Formula & Space group & System & Functional & Remark & Result & experiment \\
\hline
Ti2HfCN2 & P3m1, No. 156 & - & PET-OMAD-S (machine-learned potential) & - & lowest q = 0 optical phonon frequency ν_opt (minus sign if imaginary) 92.20 1/cm & - \\
CaF2-type PtAl2 & - & (001) in-plane biaxial strain of +2%, no out-of-plane cell relaxation & DFT (PBE) & - & average distance from each atom to its closest neighbor 2.609 angstrom; shortest center-to-vertex distance in the Al coordination polyhedron 2.609 angstrom; largest Al–ligand distance in the first coordination shell 2.609 angstrom & - \\
α-NiS & - & biaxially strained by -1% in the (0001) plane & rSCAN & - & mean atomic volume 12.9 Å³ per atom & unstrained NiS (P63/mmc): volume = 13.60 Å³/atom (diffraction) \\
TaW4 & Fmmm, No. 69 & - & TPSS & - & density of electronic states g(E) within roughly 0.2 eV on either side of the Fermi level 0.396 states/eV per atom & - \\
TiNiSi & F-43m, No. 216 & biaxially strained by -3.6% in the (110) plane & rev-vdW-DF2 & without LO-TO splitting & maximum zone-center phonon frequency (no LO-TO splitting) 393 1/cm & - \\
GaAl2P3 & P3m1, No. 156 & with the lattice vectors of InAl2P3 & DFT-LDA & - & average distance from each atom to its closest neighbor 2.407 angstrom; average nearest-neighbor distance at the 4-coordinate Ga site 2.407 angstrom & - \\
Ga2AlN3 & Immm & - & TASK & - & calculated minimum direct energy gap 2.802 eV & Ga2AlN3 (alloy, P63mc): band gap = 4.09 eV (film, photoluminescence peak) \\
Ag2O & P-3m1, No. 164 & with the lattice vectors of Ti2O & DFT (PBE) & - & average distance from each atom to its closest neighbor 2.224 angstrom; average nearest-neighbor distance at the 3-coordinate Ag site 2.224 angstrom & - \\